{"compound": "Fe8Co5Ni3", "space_group": "P4mm", "system": "ruthenium-for-iron substitution (site 8 of 8), x_Ru = 12.5%", "method": "DFT (r2SCAN)", "DOS within ~0.4 eV of EF [states/eV per atom]": 0.755, "spin polarisation in the vicinity of the Fermi level [%]": -59.60, "total magnetic moment per cell [Bohr magnetons]": 34.54, "largest on-site spin moment [Bohr magnetons]": 3.181}
{"compound": "Ag2AlBS4", "space_group": "C2", "method": "hybrid DFT (HSE06)", "median optical excitation energy [eV]": 7.151}
{"compound": "Al6N5As", "space_group": "R3", "method": "DD-PBE0", "theoretical max. energy gap near EF [eV]": 3.432, "theoretical gap between the highest occupied and lowest unoccupied levels [eV]": 3.432}
{"compound": "Cu2HfSeS2", "space_group": "P21/m", "method": "DFT-PBEsol", "mean atomic volume [Å³ per atom]": 19.6}
{"compound": "I", "space_group": "C2", "system": "neutral I vacancy (site 1 of 4), 24-atom cell, from the pure elements", "method": "DFT (r2SCAN)", "remark": "doubtful: it includes the strain energy of another functional's geometry", "ΔEf [eV]": 1.18}
{"compound": "La2ZnN2", "space_group": "I4/mmm", "system": "C substituting for N, 1 in 10", "method": "DFT-PBEsol", "substitutional energy [eV]": 2.51}
{"compound": "(110)-oriented Sc5Pd4Al surface", "space_group": "P4/mmm", "system": "4.6 Å slab", "method": "DFT (r2SCAN)", "surface energy γ [J/m²]": 1.30}
{"compound": "Mg2AuAg", "space_group": "P4/mmm", "system": "calcium-for-magnesium substitution, substituted fraction x = 1/16", "method": "hybrid DFT (HSE06)", "DOS within ~0.4 eV of EF [states/eV per atom]": 0.260}
{"compound": "Ag12AlGa5", "space_group": "P-62m", "method": "PET-OMat-S (machine-learned potential)", "formation energy from the elements [eV atom⁻¹]": -0.06}
{"compound": "(0001)-oriented A-type Tb2O3 surface", "system": "5.8 Å slab", "method": "PBEsol+SOC", "DOS within ~0.2 eV of EF [states/eV per atom]": 2.724, "largest on-site spin moment [Bohr magnetons]": 5.738, "maximum absolute site-resolved orbital moment m_orb [Bohr magnetons]": 1.577}
{"compound": "Pb2O3", "system": "(001) thin film, thickness: approx. 9 Å", "method": "hybrid DFT (HSE06)", "theoretical minimum direct band gap [eV]": 1.603}
{"compound": "(010)-oriented CuGeO3 surface", "space_group": "P21/c", "system": "6.8 Å slab", "method": "DFT (LDA)", "net spin moment [μ_B/atom]": 0.00}
{"compound": "LaPtNi2Pd2", "space_group": "Cmmm", "method": "MACE-MPA-0 (machine-learned potential)", "Debye temperature from elastic constants [K]": 295.9}
{"compound": "CaF2", "space_group": "P-62m", "system": "neutral hydrogen interstitial, 27-atom supercell", "method": "hybrid DFT (HSE06)", "theoretical max. energy gap near EF [eV]": 4.165, "theoretical gap between the highest occupied and lowest unoccupied levels [eV]": 4.165, "total magnetic moment per cell [Bohr magnetons]": 1, "largest on-site spin moment [Bohr magnetons]": 0.315, "measured": "undoped CaF2 (Fm-3m): band gap = 11.8 eV"}
{"compound": "Ti4NiGe3", "space_group": "I4/mcm", "system": "(101) surface, 11.0 Å film", "method": "PET-OMat-S (machine-learned potential)", "surface energy γ [J/m²]": 1.66}
{"compound": "Ba2HfSe4", "space_group": "P21/m", "system": "neutral selenium vacancy defect (site 1 of 3), 28-atom supercell, elemental reference states", "method": "DFT (r2SCAN)", "ΔEf [eV]": 4.84}
{"compound": "LiBiF4", "space_group": "I41/a", "method": "DFT (r2SCAN)", "mean atomic volume [Å³ per atom]": 13.0, "measured": "volume = 13.25 Å³/atom (diffraction)"}
{"compound": "Ti3InS6", "space_group": "R-3", "system": "(11-20) surface, 8.7 Å film", "method": "rev-vdW-DF2", "remark": "doubtful", "DOS within ~0.2 eV of EF [states/eV per atom]": 0.469}
{"compound": "monoclinic GdNbO4", "method": "DFT (r2SCAN)", "mean atomic volume [Å³ per atom]": 12.7}
{"compound": "(110)-oriented IrNiSi surface", "space_group": "F-43m", "system": "15.4 Å slab", "method": "r2SCAN+rVV10", "surface energy γ [J/m²]": 2.54}
{"compound": "(110)-oriented Mg4NbPd5 surface", "space_group": "P4/mmm", "system": "8.3 Å slab", "method": "r2SCAN+rVV10", "remark": "doubtful: it includes the strain energy of another functional's geometry", "surface energy γ [J/m²]": 1.63}
{"compound": "Y2ScWHf3N8", "space_group": "C2/m", "method": "DFT (r2SCAN)", "density ρ [g cm⁻³]": 9.173, "mean nearest-neighbour (NN) spacing [Å]": 2.192, "length of lattice vector a [Å]": 11.02, "unit-cell parameter b [Å]": 6.422, "lattice parameter c [Å]": 6.520, "lattice angle β of the conventional cell [°]": 124.2}
{"compound": "Bi2WO6", "space_group": "P42/mnm", "system": "neutral bismuth-on-tungsten antisite defect, 36-atom supercell", "method": "HLE16", "theoretical max. energy gap near EF [eV]": 0.802, "theoretical gap between the highest occupied and lowest unoccupied levels [eV]": 0.000}
{"compound": "Pb8S2Te5Se", "space_group": "P2/m", "method": "GFN1-xTB (tight binding)", "transverse sound velocity vt of the polycrystalline aggregate [km s⁻¹]": 2.327, "Debye temperature from elastic constants [K]": 255.6}